crystal	symmetry	case	method	remark	result	observed
rhombohedral AlBiO$_3$	R3m	-	DFT-PBEsol	-	hole eff. mass (directional harmonic avg.) 1.391 m0	-
hexagonal PaN	P6$_3$/mmc	-	DFT-PBEsol	-	speed of sound (shear waves, polycrystal) 2.157 km/s; Debye temperature derived from elastic moduli 294.0 K	-
monoclinic Rh$_6$ScC$_2$Se$_2$	Pm	+1% biaxial strain in the (010) plane	DFT-PBEsol	-	unit-cell edge length a 7.202 Å; b-axis lattice constant 3.156 Å; unit-cell parameter c 7.249 Å; mass density 9.059 g/cc; average nearest-neighbor distance 2.129 Å; shortest Sc nearest-neighbour distance 2.442 Å	-
β-H$_2$CdO$_2$	-	-0.5% uniaxial strain along [0001]	r²SCAN+D3(BJ)-ATM	without LO-TO splitting	maximum zone-center phonon frequency (no LO-TO splitting) 3778 cm-1	unstrained H2CdO2 (P-3m1): highest zone-centre phonon = 3607 cm⁻¹ (powder, infrared absorption)
3R-NiAgO$_2$	R$\bar{3}$m	-1.6% uniaxial strain along [11-20]	PET-OMat-S (machine-learned potential)	-	strain energy per atom 0.731 meV/atom; uniaxial tensile stress (negative in compression) -1.155 GPa	-
BP	-	sheet	DFT (r2SCAN)	without LO-TO splitting	maximum zone-center phonon frequency (no LO-TO splitting) 978 cm-1	-
tetragonal Sc$_2$YLaO$_6$	I$\bar{4}$2m	-	MACE-MPA-0 (machine-learned potential)	-	cell volume per atom 13.0 Å³/atom	-
TaNbN2	Pmm2	Pmm2 order with 17% unlike pairs	PET-MAD-S 1.6 (machine-learned potential)	-	formation energy per atom -1.36 eV/atom	-
rhombohedral CdSn$_4$S$_3$Te$_2$	R3m	-	PET-OMat-S (machine-learned potential)	-	formation energy per atom -0.35 eV/atom	-
trigonal Ta$_2$Si$_4$C$_5$Ge	P3m1	-	r²SCAN+rVV10	-	cell volume per atom 12.4 Å³/atom	-
anti-ThCr2Si2-type BiEr$_2$O$_2$	-	at 12 GPa	DFT-PBEsol	-	cell volume per atom 17.0 Å³/atom	-
NiAl2	Immm	-2.4% biaxial strain in the (001) plane, other dimensions held	DFT-PBEsol	without LO-TO splitting	maximum zone-center phonon frequency (no LO-TO splitting) 481 cm-1	-
MnAl	Pm-3m	-	DFT-PBE	not the ground state	cell volume per atom 13.2 Å³/atom	-
rhombohedral MoW$_5$AlTa	R3m	-	PET-OMat-S (machine-learned potential)	-	cell volume per atom 16.2 Å³/atom	-
ScSbSe$_2$Te$_2$	-	sheet	PET-MAD-S 1.6 (machine-learned potential)	-	formation energy per atom -0.62 eV/atom	-
hexagonal Ga$_2$Ca	P6$_3$/mmc	+2% biaxial strain in the (0001) plane	DFT (r2SCAN)	-	unit-cell edge length a 4.533 Å; unit-cell parameter c 7.266 Å; mass density 4.612 g/cc; average nearest-neighbor distance 2.803 Å; shortest Ga nearest-neighbour distance 2.701 Å; largest Ga–ligand distance in the first coordination shell 3.388 Å	unstrained Ga2Ca (P63/mmc): a = 4.471, c = 7.392 Å (Guinier powder XRD)
Mo2S3Te	P-6m2	P3m1 order with 12% unlike pairs	rev-vdW-DF2	-	mass density 5.896 g/cc; average nearest-neighbor distance 2.496 Å; unit-cell edge length a 3.253 Å; unit-cell parameter c 25.54 Å	-
monoclinic Ir$_2$GeSi	P2$_1$	+1.5% biaxial strain in the (001) plane, other dimensions held	DFT-PBE	-	average nearest-neighbor distance 2.533 Å; shortest Ge nearest-neighbour distance 2.522 Å; largest Ge–ligand distance in the first coordination shell 3.083 Å	-
cubic GaMn	P2$_1$3	-	DFT-PBEsol	-	cell volume per atom 13.0 Å³/atom	-
hexagonal MoSeTe	P$\bar{6}$m2	-	PW91	-	electron band mass 0.71 m0	-
wurtzite GaP	P63mc	+1.5% biaxial strain in the (0001) plane, other dimensions held	DFT-PBE	doubtful	direction-averaged optical dielectric constant 10.62	unstrained GaP (F-43m): electronic permittivity = 9.1 (300 K)
cubic CaCl$_2$	Fm$\bar{3}$m	+2.25% shear strain between [110] and [001]	HSE06@PBE	-	theoretical VBM–CBM gap 6.41 eV	unstrained CaCl2 (Pnnm): band gap = 10.5 eV (single crystal, XPS and quantum yield)
AgTiCo6C2	P4/mmm	-	DFT (r2SCAN)	-	magnetic moment per atom 0.59 Bohr magnetons per atom	-
orthorhombic FeVS$_2$F$_2$	Pmm2	at 8 GPa	SCAN	-	largest local magnetic moment (spin contribution) 1.949 μ_B	-